Simulation summary

[SevenNet-l3i5 (machine-learned potential)] Zn2OSe in P4/nmm: E_f = -0.8 eV atom⁻¹
[optB88-vdW] CdIr2Sc in Fm-3m: E_f = -0.5 eV atom⁻¹
[r2SCAN] Sc2NaInSe4 in P2/m: E_f = -1.6 eV atom⁻¹
[rVV10] AlInIr4Mn2 in P4/mmm: E_f = -0.3 eV atom⁻¹
[LDA] AuPt in R-3m: E_f = 0.0 eV atom⁻¹
[r2SCAN] Cd4MgS2Se3 in R3m: E_f = -0.9 eV atom⁻¹
[PET-OMAD-S (machine-learned potential)] Ta2Nb2SSe7 in P3m1 (remark: doubtful: it includes the strain energy of another functional's geometry): E_f = -0.9 eV atom⁻¹
[SevenNet-l3i5 (machine-learned potential)] Mn5FeCo4 in P4/mmm: E_f = 0.0 eV atom⁻¹
[HSE06] Ga5Ni2RuTi2 in P4/mmm (remark: doubtful: it includes the strain energy of another functional's geometry): E_f = -0.5 eV atom⁻¹
[PET-OMat-S (machine-learned potential)] Rh2ZnPdBi8 in I4/mmm: E_f = -0.1 eV atom⁻¹
[LDA] Ir2AgRu4 in Imm2 (remark: doubtful: it includes the strain energy of another functional's geometry): E_f = 0.2 eV atom⁻¹
[r²SCAN+rVV10] IrHgF6 in R-3: E_f = -1.7 eV atom⁻¹
[r2SCAN] Ir2PtCuCo2Si6 in Pm (remark: doubtful: the cells may differ in a second way, such as a distortion that only some of them made, so their differences needn't come from the stated change): E_f = -0.3 eV atom⁻¹
[PET-OMat-S (machine-learned potential)] SnFeY3 in Pm-3m: E_f = -0.2 eV atom⁻¹
[HSE06] Pd3MoSi5 in P3m1 (remark: doubtful: it includes the strain energy of another functional's geometry): E_f = -0.1 eV atom⁻¹
[MS1] V2Ta2Si4As3P in I4mm: E_f = -0.4 eV atom⁻¹
[r²SCAN+D3(BJ)] Bi2SrS4 in R3m: E_f = -0.8 eV atom⁻¹
[MACE-MPA-0 (machine-learned potential)] Al4Cu5 in I4/mmm: E_f = -0.2 eV atom⁻¹
[MS-B86bl] Fe5HfB2 in Immm (remark: doubtful: it includes the strain energy of another functional's geometry): E_f = -0.3 eV atom⁻¹
[WC] HgMg5S4Te2 in P3m1: E_f = -1.0 eV atom⁻¹
[r2SCAN] B4Al3Sb4As3 in Imm2: E_f = 0.2 eV atom⁻¹
[HSE06] Al2Cr3HfC2 in P3m1: E_f = 0.1 eV atom⁻¹
[PBEsol] AgLa3N3 in P4/mmm: E_f = -1.1 eV atom⁻¹
[BEEF-vdW] Sn4ZnMn3La2 in P-4m2 (remark: not the ground state; doubtful: it includes the strain energy of another functional's geometry): E_f = -0.3 eV atom⁻¹
[HSE06+D3(BJ)] 1T-SnSe2: E_f = -0.4 eV atom⁻¹; vs observed: formation enthalpy -120 kJ/mol (298 K, thermochemical tables)
[r2SCAN] Al2Ga5N7 in Imm2, Imm2 ordered phase, 48% dissimilar pairs: E_f = -1.0 eV atom⁻¹
[PBEsol] SnY2Te4 in P-1, atomic ordering with P-1 symmetry: E_f = -1.0 eV atom⁻¹
[vdW-DF2] CuCoIrTi in F-43m (remark: doubtful: it includes the strain energy of another functional's geometry): E_f = -0.2 eV atom⁻¹
[PBEsol] SnSrN2O8 in C2/m: E_f = -1.0 eV atom⁻¹
[PBEsol] Ti2Mn2CSi2 in I4/mmm: E_f = -0.6 eV atom⁻¹
[HSE06] Rh2Cu2WNb in Imm2: E_f = 0.1 eV atom⁻¹
[PBEsol] Cu2Ni3Ag in P-3m1: E_f = 0.1 eV atom⁻¹